## intermetallic Ni3Pd3InSn in Pm, No. 6, +2% biaxial strain parallel to (010), zero out-of-plane strain
r2SCAN meta-GGA results
density of states within about 0.2 eV of the Fermi level: 0.748 states/eV per atom
energy relative to the unstrained cell: 12.33 meV/atom
mean in-plane stress, positive in tension: 6.615 GPa

## tantalum niobium carbide (TaNbC2) in P-6m2, No. 187
HSE06 hybrid DFT results
density of states within about 0.2 eV of the Fermi level: 0.280 states/eV per atom

## niobium silver aluminum carbide (Nb4AgAlC2) in P-6m2, No. 187
DFT (PBEsol) results
density of states within about 0.2 eV of the Fermi level: 0.454 states/eV per atom

## La2NBi in P4/nmm
rev-vdW-DF2 results
density of states within about 0.2 eV of the Fermi level: 0.150 states/eV per atom

## L10 PtCo in P4/mmm, No. 123, [100]–[001] shear strain: +3.38%
r2SCAN+SOC results
density of states within about 0.2 eV of the Fermi level: 0.790 states/eV per atom
largest spin moment on one atom: 2.144 μB
largest orbital moment on one atom, in size: 0.073 μB
measured: PtCo (P4/mmm): ordered moment = 1.7 μB (for Co, on a powder)

## indium sulfide (In3S) in Imm2, No. 44
vdW-DF3-opt2 results
density of states within about 0.2 eV of the Fermi level: 0.251 states/eV per atom
mean Fermi velocity: 8.068 10⁵ m/s

## MnAu2Sn in Fm-3m
MS2 results
density of states within about 0.2 eV of the Fermi level: 0.262 states/eV per atom
mean Fermi velocity: 9.046 10⁵ m/s
spin polarisation near the Fermi level: -31.16 %
largest spin moment on one atom: 3.985 μB

## intermetallic Mg3Pd2Zn in Cmmm, No. 65
WC results
density of states within about 0.2 eV of the Fermi level: 0.320 states/eV per atom

## double perovskite WCuSr2O6, (100) in-plane biaxial strain of -1.5%
r2SCAN meta-GGA results
density of states within about 0.2 eV of the Fermi level: 0.294 states/eV per atom
energy relative to the unstrained cell: 4.758 meV/atom
mean in-plane stress, positive in tension: -3.865 GPa

## manganese iron silicide (MnFe2Si) in Fm-3m, No. 225
DFT (PBEsol) results
remark: doubtful: the average over energy may be far from the value at the Fermi level itself, and can even change the other way
density of states within about 0.2 eV of the Fermi level: 1.002 states/eV per atom

## post-perovskite Mn2O3 in Cmcm, No. 63
DFT (PBEsol) results
density of states within about 0.2 eV of the Fermi level: 0.465 states/eV per atom
spin polarisation near the Fermi level: 34.43 %
largest spin moment on one atom: 4.058 μB
measured: Mn2O3 (Pbca): ordered moment = 3.5 μB (for Mn, 2 K, neutron powder diffraction)

## CuAgPS4 in I-4, No. 82, (001) in-plane biaxial strain of -0.75%
DFT-LDA results
density of states within about 0.2 eV of the Fermi level: 0.642 states/eV per atom